## tetragonal Y2Sc5InN8 (space group P4/mmm, #123)
DD-r2SCANH results
calculated max. energy gap near E_F: 1.292 eV
calculated HOMO-LUMO energy gap ΔE_HL: 1.292 eV

## monoclinic TlZnCl3 (space group Cc, #9), neutral missing chlorine atom (VCl) (site 3 of 3), supercell size: 30 atoms
DD-PBE0 results
remark: doubtful
calculated max. energy gap near E_F: 3.130 eV

## antifluorite Mg2Ge (space group Fm-3m), Bi substituting for Mg, 1 in 32
BLYP results
calculated max. energy gap near E_F: 0.365 eV
calculated HOMO-LUMO energy gap ΔE_HL: 0.000 eV
experiment: undoped Mg2Ge (Fm-3m): band gap 0.55 eV (polycrystal, thermal gap, extrapolated to 0 K)

## orthorhombic Rb2CoS2 (space group Ibam, #72), strontium-on-rubidium substitution (SrRb), 1 out of 12
r2SCAN+rVV10 results
remark: not the ground state
calculated max. energy gap near E_F: 0.535 eV
calculated HOMO-LUMO energy gap ΔE_HL: 0.535 eV

## InSiTe3, Ga substituting for Si in a sheet, 1 in 6
DFT-PBEsol results
calculated max. energy gap near E_F: 0.877 eV
calculated HOMO-LUMO energy gap ΔE_HL: 0.000 eV

## trigonal Li2Ta2Se3S (space group P3m1, #156), chlorine-on-selenium substitution (ClSe) (site 3 of 3), 1 out of 12
DFT (r2SCAN) results
calculated max. energy gap near E_F: 0.659 eV
calculated HOMO-LUMO energy gap ΔE_HL: 0.000 eV

## triclinic Pb6S2Se3Te (space group P-1, #2)
DFT (r2SCAN) results
calculated max. energy gap near E_F: 0.593 eV
calculated HOMO-LUMO energy gap ΔE_HL: 0.593 eV

## monoclinic CdHgSSe (space group Cm, #8), neutral missing sulfur atom (VS) (site 2 of 4), supercell size: 32 atoms
hybrid DFT (HSE06) results
calculated max. energy gap near E_F: 1.288 eV
calculated HOMO-LUMO energy gap ΔE_HL: 1.288 eV

## MgCd2HgS4 (space group Pm), neutral Hg interstitial, 32-atom cell
DFT-PBEsol results
calculated max. energy gap near E_F: 0.919 eV
calculated HOMO-LUMO energy gap ΔE_HL: 0.919 eV

## Ge4SSe3 (space group Pc), neutral Ge vacancy (site 4 of 4), 32-atom cell
DFT (r2SCAN) results
calculated max. energy gap near E_F: 0.850 eV
calculated HOMO-LUMO energy gap ΔE_HL: 0.355 eV
experiment: GeS0.25Se0.75 (alloy, Pnma): band gap 1.27 eV (nanostructure, diffuse reflectance)

## cubic Ba2LaFeO6 (space group Fm-3m, #225), zirconium-on-lanthanum substitution (ZrLa), 1 out of 4
hybrid DFT (HSE06) results
calculated max. energy gap near E_F: 0.509 eV
calculated HOMO-LUMO energy gap ΔE_HL: 0.000 eV
total spin moment m_s of the cell: 13 μ_B
maximum spin magnetic moment on a single atom: 3.225 μ_B

## sinoite (Si2N2O), iridium-on-silicon substitution (IrSi), 1 out of 24
hybrid DFT (HSE06) results
calculated max. energy gap near E_F: 2.177 eV
calculated HOMO-LUMO energy gap ΔE_HL: 2.177 eV
total spin moment m_s of the cell: 1 μ_B
maximum spin magnetic moment on a single atom: 0.448 μ_B